## Cs₂CrO₃ in No. 15
a learned potential, harmonic, on a structure that the potential relaxed and DFT didn't results
wavenumber of the lowest-lying q = 0 optical phonon computed with an ML potential (negative for an unstable mode): 49 cm^-1
highest Γ-point phonon frequency without LO-TO splitting (machine-learning potential): 749 cm^-1
lowest phonon frequency at cell-doubling wavevectors from a machine-learning potential (negative if imaginary): 21 cm^-1
largest imaginary phonon frequency from a machine-learning potential (given as negative, 0 if none): 0 cm^-1
highest phonon frequency from a machine-learned interatomic potential: 768 cm^-1
MLIP-predicted mean phonon wavenumber: 275 cm^-1

## Zr₂Pd₂GaSb in No. 160
r²SCAN results
ΔE_f: -0.86 eV atom⁻¹

## Cu₂MgI₄ in No. 164
r2SCAN+rVV10 results
volume per atom: 29.6 Å^3/atom

## Li₄Ag₃Cu₄O₉ in No. 12
the learned potential PET-MAD, at its own relaxed structure and not DFT's results
mean atomic volume of the MLFF-optimized structure: 10.71 Å^3/atom
formation energy from a machine learning potential at its own optimized geometries: -0.935 eV atom⁻¹
formation energy with respect to competing phases, with relaxations and energies from the same ML interatomic potential: 113 meV/atom

## CoIr₂Pd₂ in No. 164
r²SCAN results
ρ_calc: 15.64 g/cm3
energy relative to competing phases: 28 meV/atom
E_coh: 5.42 eV atom⁻¹
electronic density of states at the Fermi level N(E_F): 0.86 per eV per atom

## CdI2-type titanium dichloride in No. 164
r²SCAN results
ρ_calc: 2.84 g/cm3
energy relative to competing phases: 10 meV/atom
E_coh: 4.23 eV atom⁻¹
lab value: density = 3.13 g/cm³ (298 K)

## chalcopyrite copper aluminum ditelluride
r2SCAN+rVV10 results
ρ_calc: 5.31 g/cm3
energy relative to competing phases: -32 meV/atom
E_coh: 3.62 eV atom⁻¹
lab value: density = 5.5 g/cm³ (chalcopyrite)

## alpha-manganese telluride in No. 194, transition: Néel
r2SCAN+rVV10 fit to orders, Monte Carlo results
T_N from exchange constants fitted to spin-configuration energies: 411 K
lab value: Néel temperature = 308 K (NiAs type)

## Ba₂ZnH₆ in No. 5, start: HSE06
derived from G0W0 from HSE06 results
G0W0 correction to the HSE06 band gap: 1.23 eV

## La₂SnTe₃ in No. 115
r2SCAN+rVV10 results
net magnetization: 0.00 μB per atom

## Li₂SnS₃ in No. 36
GGA-PBE results
net magnetization: 0.00 μB per atom

## NaMoF₄ in No. 13
r²SCAN results
largest atomic magnetic moment: 1.62 μ_B
net magnetization: 0.00 T
ferromagnetic stabilization energy relative to the lowest competing magnetic order: -4 meV per magnetic atom

## NiCoO(PO4) in Imma
r²SCAN results
ΔE_f: -1.75 eV atom⁻¹

## NiPdF₄ in No. 113
r2SCAN+U results
bulk modulus: 109 GPa

## half-Heusler TiRhSb in F-43m
r2SCAN+rVV10 results
net magnetization: 0.00 μB per atom

## AgCuF6 in R-3
GGA-PBE results
ΔE_f: -1.18 eV atom⁻¹

## SrZnSn in P63/mmc
r²SCAN results
volume per atom: 28.2 Å^3/atom

## Hf₂TcOs in No. 225, species: Sb
r²SCAN results
energy given off on taking up solid Sb: 0.25 eV per Sb atom
mass of Sb taken up in step 1 relative to initial sample mass: 12.0 %

## Rb2Ag2CrS4 in Ibam
r2SCAN+rVV10 results
remark: the magnetic order is undecided
largest atomic magnetic moment: 1.88 μ_B
net magnetization: 0.00 T
ferromagnetic stabilization energy relative to the lowest competing magnetic order: -1 meV per magnetic atom

## NdNbO₄ (neodymium niobate) in No. 36
r2SCAN+rVV10 results
volume per atom: 13.2 Å^3/atom
lab value: NdNbO4 (C2/c): volume = 13.14 Å³/atom (diffraction)

## BiI3-type chromium(III) chloride
r2SCAN+U results
remark: the magnetic order is undecided
largest atomic magnetic moment: 2.76 μ_B
net magnetization: 0.37 T
ferromagnetic stabilization energy relative to the lowest competing magnetic order: 0.0 meV per magnetic atom
lab value: ordered moment = 2.86 μB (for Cr, at 5.5 K, by neutron diffraction, on a single crystal), saturation magnetisation = 0.39 T (BiI3 type)

## Rb₂SmScSe₄ in No. 166
r2SCAN+rVV10 results
volume per atom: 29.4 Å^3/atom

## Ba₁₁Co₄O₂₀ in No. 89
r2SCAN+U results
volume per atom: 17.9 Å^3/atom

## CaPt3Ge in P4mm
r²SCAN results
ΔE_f: -0.84 eV atom⁻¹